r2SCAN meta-GGA gives trigonal InAuNiSn (P3m1, trigonal) (+1.5% biaxial strain in (11-20), no Poisson relaxation) a λe-ph of 0.450 and an electron MFP at 300 K of 9.907 nm. GFN1-xTB (tight binding) gives In4AlP5 (I-4m2) a Voigt–Reuss–Hill shear modulus of 26.16 GPa, a VRH Young's modulus of 69.71 GPa, an elastic constant C11 of 110.5 GPa, an elastic constant C12 of 42.06 GPa, an elastic constant C13 of 57.71 GPa and an elastic constant C33 of 88.18 GPa. DFT (PBEsol) gives cubic HfMoV4 (F-43m, cubic) a near-Fermi-level density of states (DOS, window half-width ≈ 0.2 eV) of 1.562 states/eV per atom, a Voigt–Reuss–Hill shear modulus of 29.78 GPa, a VRH Young's modulus of 84.97 GPa, an elastic constant C11 of 227.0 GPa, an elastic constant C12 of 177.1 GPa and an elastic constant C44 of 33.51 GPa. r2SCAN+D3(BJ) gives monoclinic BiSb3Te6 (Pm, monoclinic) a heat of formation of -0.16 eV/atom. MACE-MPA-0 (machine-learned potential) gives Li2TiSe3 (Imm2) an average volume per atom of 26.3 Å³ per atom. r2SCAN+rVV10 gives hexagonal BSe (boron monoselenide) (P63/mmc, hexagonal) a heat of formation of 1.05 eV/atom. HISS+SOC gives orthorhombic CdZn4S4Se (Imm2, orthorhombic) (in the unit cell of MgZn4S4Se) a calculated bandgap energy of 3.18 eV. DFT-LDA gives hexagonal SiO2 (silica) (P6322, hexagonal) (remark: doubtful: it includes the strain energy of another functional's geometry) a heat of formation of -3.02 eV/atom. In experiments on SiO2 (alpha quartz, P3121), the formation enthalpy is -910.94 kJ/mol, or -3.1471 eV/atom. r2SCAN meta-GGA predicts that tetragonal RuCu8 (I4/mmm, tetragonal) (P = 9 GPa) (remark: without LO-TO splitting) has a top zone-centre optical mode of 261 cm^-1. DFT (PBEsol) predicts that orthorhombic SnVGe2 (Pmc21, orthorhombic) has a heat of formation of 0.23 eV/atom. SOGGA predicts that trigonal InGa3P3Sb (P3m1, trigonal) (remark: without LO-TO splitting) has a top zone-centre optical mode of 365 cm^-1. DFT (PBEsol) predicts that Cs3NaAuI2Cl (Pm) has a lowest zone-center optical phonon frequency (negative if imaginary) of 23.64 cm^-1, a relative permittivity εr (electronic contribution, averaged over directions) of 3.047 and a static refractive index n(0) averaged over directions of 1.745. r2SCAN+D3(BJ) gives Hg2Cd4TeSSe4 (Cm) an average volume per atom of 29.0 Å³ per atom. LDA (VWN) gives monoclinic Ga2Si (C2/m, monoclinic) (in the unit cell of Ga2Al) a near-Fermi-level density of states (DOS, window half-width ≈ 0.2 eV) of 0.388 states/eV per atom and an average electron speed at the Fermi level of 12.10 10⁵ m/s. DFT (PBEsol) gives monoclinic Au3Ag2 (C2/m, monoclinic) (P = 8 GPa) a lowest zone-center optical phonon frequency (negative if imaginary) of 73.02 cm^-1. BLYP gives monoclinic Pd2SiGe2 (Cm, monoclinic) a near-Fermi-level density of states (DOS, window half-width ≈ 0.2 eV) of 0.386 states/eV per atom. DFT (PBEsol) gives tetragonal MgCd2HgTe4 (P-42m, tetragonal) (P = 3 GPa) a calculated bandgap energy of 0.80 eV. r2SCAN meta-GGA predicts that cubic ZrFe4Pd (F-43m, cubic) has a heat of formation of -0.17 eV/atom. r2SCAN meta-GGA gives alpha-vanadium pentoxide (+3% axial strain in the [010] direction) a longest V–neighbour distance in the first coordination sphere of 2.087 Å and a mean transverse normal strain of -1.800 %. r2SCAN meta-GGA predicts that monoclinic CaZn2PBr3 (Pm, monoclinic) has a heat of formation of -1.20 eV/atom. r2SCAN+D3(BJ)-ATM predicts that anatase TiO2 (I41/amd) (remark: without LO-TO splitting) has a top zone-centre optical mode of 635 cm^-1. As measured, it has a highest zone-centre phonon of 639 cm⁻¹ (anatase, powder, Raman). r2SCAN+SOC gives rhombohedral Pd3Au (R-3m, rhombohedral) an average volume per atom of 15.5 Å³ per atom. DFT (PBEsol) gives trigonal TiAlSi (P3212, trigonal) a lowest zone-center optical phonon frequency (negative if imaginary) of 83.10 cm^-1. r2SCAN meta-GGA gives Sn5GeSi4C2 (Cm) (+2% biaxial strain in the (001) plane) a strain energy of 9.918 meV atom⁻¹ and an average in-plane stress (tensile positive) of 3.507 GPa.